First-principles data

r2SCAN gives SiGe (P3m1) a volume per atom of 21.3 Å³/atom. SevenNet-0+D3(BJ) (machine-learned potential) gives magnesium indium aluminum oxide (MgInAlO4) (Imma) (uniaxial strain ε = -2% along [001]) a volume per atom of 11.3 Å³/atom. PBE+U predicts that lanthanum yttrium manganese oxide (La2YMn2O7) (Cmcm) has a volume per atom of 13.8 Å³/atom. r2SCAN gives platinum nickel silicide (PtNi3Si4) (Pm) a volume per atom of 12.7 Å³/atom. LDA predicts that HfSe2 (P-3m1) (at 2 GPa) has a volume per atom of 22.1 Å³/atom. PBE predicts that cobalt zinc oxide (CoZnO2) (P3m1) (remark: not the ground state) has a volume per atom of 12.2 Å³/atom. MACE-MPA-0 (machine-learned potential) predicts that magnesium hafnium oxide (MgHfO3) (P4mm) (remark: doubtful: it relaxed to a cell whose proportions differ from the given one's by over 8%) has a volume per atom of 14.8 Å³/atom. PBE+D3 predicts that lutetium fluoride (LuF3) (P-3m1) (at a pressure of 4 GPa) has a volume per atom of 13.6 Å³/atom. PBEsol predicts that Ti5Mo2C3N4 (Imm2) has a volume per atom of 9.7 Å³/atom. LDA gives wurtzite GaN (P63mc) a volume per atom of 11.5 Å³/atom. Experimentally, it has a volume of 11.52 Å³/atom (diffraction). r2SCAN predicts that AlBP2 (P3m1) has a volume per atom of 16.0 Å³/atom. GFN1-xTB (tight binding) gives niobium tungsten molybdenum sulfide (NbW2MoS8) (P3m1) a volume per atom of 17.0 Å³/atom. PBE gives lead hafnium titanium oxide (Pb3HfTi2O9) (P-3m1) a volume per atom of 13.2 Å³/atom. SevenNet-l3i5 (machine-learned potential) gives InGaAl2S5O (P1) (+3% equibiaxial strain in (001)) a volume per atom of 20.4 Å³/atom. MACE-MPA-0 (machine-learned potential) gives Li3Zn2 (R-3m) a volume per atom of 15.3 Å³/atom. PBE predicts that ε-FeSi (+0.5% equibiaxial strain in (111)) has a volume per atom of 11.1 Å³/atom.